Simulation summary

Ag2In2SiSe6 in Cc, Ga substituting for In (site 1 of 2), 1 in 8
functional: r2SCAN
calculated largest spacing between adjacent energy levels near the Fermi level: 0.929 eV
calculated gap between the highest occupied and lowest unoccupied levels: 0.929 eV
experiment: undoped Ag2In2SiSe6 (Cc): band gap = 1.68 eV (300 K, optical absorption edge)

hexagonal La3MnGaSe7 in P63, P_Se center (site 2 of 3), 1 out of 28
functional: r2SCAN
remark: not the ground state
length of lattice vector a: 10.59 Å
unit-cell parameter c: 6.449 Å
mean dopant–nearest-neighbour distance: 2.303 Å
relative change in mean atomic volume: -0.441 %

tetragonal Ti2Ge (001) in I4/mmm, t_film = 21.4 Å
functional: PBEsol
E_surf: 1.8 J m⁻²

monoclinic Lu4S5O3 in Cm
functional: r2SCAN
θD from elastic constants: 272.0 K

Ir2CoZn in I-4m2, (100) surface, 3.7 Å film
functional: PBEsol
work function φ: 4.3 eV

orthorhombic Ga2AlP2As in Pmm2, neutral O_i center, 24-site supercell, all Δμ = 0 relative to the elemental phases
functional: rev-vdW-DF2
remark: doubtful: it includes the strain energy of another functional's geometry
formation enthalpy: -1.5 eV

orthorhombic BaPdAgSn2 in Cmme, Au_Pd center, 1 out of 6
functional: r2SCAN
mean density of states in a window of roughly ±0.4 eV centred on EF: 0.474 states/eV per atom

tetragonal La8Rh5Co in I-4, Mn_Rh center (site 1 of 2), 1 out of 10
functional: PET-OMat-S (machine-learned potential)
energy of substitution: 2.8 eV

orthorhombic silver indium disulfide (100) in Pmn21, t_film = 10.3 Å
functional: r2SCAN
E_vac − E_VBM: 5.7 eV

VCl3 in C2/m, sheet, 2 layers
functional: rVV10
net magnetization: 0.5 μ_B/atom

CaLa2Zn in Immm, (001) surface, 18.4 Å film
functional: r2SCAN+SOC
E_surf: 1.0 J m⁻²

rhombohedral ScInSe2 (11-20) in R3m, t_film = 7.6 Å
functional: HISS+SOC
calculated band gap: 1.4 eV

tetragonal NiAgCu5 in I4mm
functional: PBEsol
length of lattice vector a: 2.625 Å
unit-cell parameter c: 24.30 Å
density: 9.604 g/cm³
mean nearest-neighbour distance: 2.493 Å
minimum distance between any two atoms: 2.448 Å

NbSe2 in P63/mmc
functional: r2SCAN+D3(BJ)-ATM+SOC
mean density of states in a window of roughly ±0.4 eV centred on EF: 0.609 states/eV per atom

rhombohedral Ti3N in R-3c
functional: PET-MAD-S 1.6 (machine-learned potential)
elastic stiffness coefficient c44: 88.16 GPa
Poisson's ratio (Voigt–Reuss–Hill average): 0.298
polycrystalline longitudinal sound velocity: 7.556 km s⁻¹
transverse wave speed cT in a polycrystalline solid: 4.052 km s⁻¹
θD from elastic constants: 561.9 K

tetragonal Zr2ZnIn in P4/mmm
functional: MS-PBEl
remark: doubtful: it includes the strain energy of another functional's geometry
formation energy from the elements: -0.3 eV per atom

trigonal Cs2KI3 (11-20) in P-3m1, t_film = 5.2 Å
functional: PBEsol
calculated band gap: 3.9 eV

tetragonal Zr2MoGe2 (100) in P4/mbm, t_film = 6.8 Å
functional: HISS+SOC
calculated band gap: 0.0 eV

hexagonal YAlSi (10-10) in P-62m, t_film = 12.1 Å
functional: r2SCAN+SOC
E_surf: 1.2 J m⁻²

tetragonal TaMoN in P4/nmm, Sb_Mo center, Sb doping level: 25%
functional: HSE06
mean density of states in a window of roughly ±0.4 eV centred on EF: 0.251 states/eV per atom

monoclinic SnTaO3 (100) in C2, t_film = 10.3 Å
functional: PBEsol
E_surf: 0.7 J m⁻²

cubic Ta2CrRu in Fm-3m, neutral V_Cr center, 32-site supercell, all Δμ = 0 relative to the elemental phases
functional: PBEsol
formation enthalpy: 1.7 eV

monoclinic Ti3VC2N2 (010) in C2/m, t_film = 4.5 Å
functional: PBEsol+DMFT
calculated band gap: 0.0 eV

Li3Ag3Au5 in Cm
functional: PBEsol
mean density of states in a window of roughly ±0.4 eV centred on EF: 0.258 states/eV per atom
excess enthalpy over a mechanical mixture of C2/m Li3Au8 and C2/m Li3Ag8: -31.80 meV per atom

tetragonal Ca2ScAg3 in P4/mmm, neutral Sc_i center, simulation box of 24 atoms
functional: r2SCAN+D3(BJ)
mean density of states in a window of roughly ±0.4 eV centred on EF: 0.679 states/eV per atom

orthorhombic CrMn2C in Cmcm
functional: PBEsol
bulk modulus B: 326 GPa

monoclinic Mg2Au2Ag3 (100) in C2/m, t_film = 4.4 Å
functional: r2SCAN
work function φ: 3.8 eV

trigonal Pd2In3 in P-3m1
functional: LDA
mean density of states in a window of roughly ±0.4 eV centred on EF: 0.295 states/eV per atom

tetragonal La4AsTe3 in I4/mmm, Cl_Te center (site 1 of 2), Cl doping level: 16.7%
functional: r2SCAN+rVV10+SOC
mean density of states in a window of roughly ±0.4 eV centred on EF: 0.589 states/eV per atom

monoclinic In6GaAs7 in Cm, Se_As center (site 3 of 7), 1 out of 21
functional: r2SCAN+SOC
remark: doubtful
energy of substitution: -0.2 eV

trigonal Ba3Sc2HfO9 in P-3m1, neutral V_Ba center (site 1 of 2), simulation box of 30 atoms
functional: r2SCAN
mean density of states in a window of roughly ±0.4 eV centred on EF: 0.938 states/eV per atom

RbMoCl6 in R-3m
functional: HSE06
calculated band gap: 1.4 eV